Computed values

At the vdW-DF3-opt2 level, P (R-3m) (started as C2/m) shows an average DOS within approximately ±0.2 eV of the Fermi level of 0.151 states/eV per atom, a mean Fermi speed of 6.070 10⁵ m/s and an energy per atom referenced to the R-3m structure of 0.00 meV per atom.
According to DFT-PBEsol, KTmSe2 (R-3m) has an atomic volume of 27.9 Å³/atom.
At the HSE12s level, Ti2FePd9 (P4/mmm) shows an average DOS within approximately ±0.4 eV of the Fermi level of 0.192 states/eV per atom, a spin polarization around the Fermi energy of 9.31 % and a largest local spin magnetic moment μ_spin of 4.112 Bohr magnetons.
At the DFT-PBEsol level, TiTe5 (Cmmm) shows a calculated energy band gap of 0.00 eV.
At the DFT-r2SCAN level, CsAlS2 (C2/c) (-1.5% uniaxial strain along [010]) shows a hole effective mass (harmonic mean over directions) of 1.978 m₀, a strain energy per atom of 0.490 meV per atom and a longitudinal stress in uniaxial tension (+) or compression (−) of -0.299 GPa.
According to DFT-r2SCAN, LiBi (R-3m) (remark: doubtful) has an energy per atom referenced to the P4/mmm structure of 36.76 meV per atom.
According to r2SCAN+D3(BJ), C10H6B2F4N4 (C2/m) has a calculated direct gap Eg,dir of 4.072 eV.
According to DFT-r2SCAN, WTiO4 (I41md) (+2.4% biaxial strain in the (001) plane, other dimensions held) (remark: doubtful: the average over energy may be far from the value at the Fermi level itself, and can even change the other way) has an average DOS within approximately ±0.4 eV of the Fermi level of 0.516 states/eV per atom.
According to DFT-PBEsol, NaCaSbCl6 (P312) has a calculated direct gap Eg,dir of 3.290 eV.
According to DFT-r2SCAN, TiW2Mo4Al (R3m) (+1% uniaxial strain along [0001]) has an atomic volume of 15.7 Å³/atom.
According to PET-OMat-S (machine-learned potential), beta-BaB2O4 (+2% uniaxial strain along [0001]) has an atomic volume of 14.6 Å³/atom. Experiment gives unstrained BaB2O4 (R3c) a volume of 13.85 Å³/atom (173 K, diffraction).
According to WC, Sr2RuS4 (I4/mmm) (at 2 GPa) has an atomic volume of 21.9 Å³/atom.